Simulation summary

Within rev-vdW-DF2, MgLu (Pm-3m) is found to have a density of states within about 0.2 eV of the Fermi level of 1.138 states/eV per atom and a mean Fermi velocity of 3.739 10⁵ m/s.

Within DFT-PBE, t-zirconia ((100) in-plane biaxial strain of -1.5%) (remark: without LO-TO splitting) is found to have a highest zone-center phonon frequency of 636 cm-1. When unstrained ZrO2 (tetragonal, P42/nmc) is measured, the highest zone-centre phonon is 648 cm⁻¹ (powder, Raman spectroscopy).

AuNiSn2 (P-6m2) was studied in DFT (LDA), where its density of states within about 0.2 eV of the Fermi level equals 0.432 states/eV per atom.

Pt5Al3 (Pbam) (+1.2% biaxial strain in the (001) plane) was studied in MEAM (force field), where its energy relative to the unstrained cell equals 3.378 meV/atom and its mean in-plane stress, positive in tension equals 3.036 GPa.

Within DFT-PBEsol, Ru (ruthenium) is found to have a volume of 13 Å³/atom. As measured, it has a volume of 13.57 Å³/atom (diffraction).

Within DFT-PBEsol, InGaNAs (P3m1) (+1.2% uniaxial strain along [1-100]) is found to have a density of states at the Fermi level of 0.349 states/eV per atom, an energy relative to the unstrained cell of 0.572 meV/atom and a uniaxial stress, positive in tension of 0.692 GPa.

Within MACE-MPA-0 (machine-learned potential), SnGeSe$_{2}$ (#123) is found to have a formation energy of -0.3 eV/atom.

GeSiCSn (#25) was studied in PW91, where its density of states within about 0.2 eV of the Fermi level equals 0.295 states/eV per atom and its mean Fermi velocity equals 7.950 10⁵ m/s.

MgSnV2O8 (Amm2) was studied in DFT-PBE (remark: doubtful), where its hole mass (harmonic mean over directions) equals 1.524 m_e.

TiPtNi$_{2}$Si$_{4}$ (titanium platinum nickel silicide) (#6) ((001) in-plane biaxial strain of +0.8%) was studied in DFT-PBE, where its computed band gap equals 0.0 eV.

TaNbO$_{5}$ (tantalum niobium oxide) (#8) was studied in DFT-PBE, where its formation energy equals -2.7 eV/atom.

A two-dimensional structure of WMoSe$_{4}$ (tungsten molybdenum selenide) (keeping the WMoS$_{4}$ lattice) was studied in DFT (LDA), where its ionization energy equals 5.3 eV.

PdPtNi2 (R-3m) was studied in PET-OMat-S (machine-learned potential), where its shear modulus (Hill average) equals 81.66 GPa, its Young's modulus (Hill average) equals 215.2 GPa, its elastic constant C11 equals 319.7 GPa, its elastic constant C12 equals 146.3 GPa, its elastic constant C13 equals 124.5 GPa and its elastic constant C33 equals 341.8 GPa.

InAlN$_{2}$ (indium aluminum nitride) (#156) (+2.25% [1$\bar{1}$00] uniaxial strain, lateral dimensions fixed) was studied in DFT-PBEsol, where its hole mass (harmonic mean over directions) equals 0.383 m_e, its energy relative to the unstrained cell equals 4.913 meV/atom and its uniaxial stress, positive in tension equals 5.723 GPa.

NiTi (P21/m) was studied in PET-OMat-S (machine-learned potential), where its formation energy equals -0.4 eV/atom. When NiTi (Pm-3m) is measured, the formation enthalpy is -62.19 kJ/mol (solution calorimetry in liquid Al).

Within DFT-PBEsol, BaSrZr$_{2}$O$_{6}$ (barium strontium zirconium oxide) (#38) (under +1.5% shear between [010] and [001]) is found to have an energy relative to the unstrained cell of 0.312 meV/atom and a shear stress of 1.036 GPa.